Crystal	Symmetry	Method	Volume [Å3/atom]	measured
epsilon-silver vanadium oxide	-	r²SCAN	12.0	volume 12.13 Å³/atom (diffraction)
Pt₂KS₃	R-3m, No. 166	PBE	24.1	volume 22.63 Å³/atom (diffraction)
BeRu₂Re₃	P-62m, No. 189	r²SCAN	13.6	-
ZnP2O6	I4122	PBE	28.5	ZnP2O6 (C2/c): volume 11.31 Å³/atom (diffraction)
BePt	Pnma, No. 62	r²SCAN	12.0	-
Sc3Mg3NiSi2	P-62m	r²SCAN	18.4	-
Ag₂BaP₄	Fddd, No. 70	r²SCAN	24.0	-
Cr₃BC	Cmcm, No. 63	PBE	9.2	-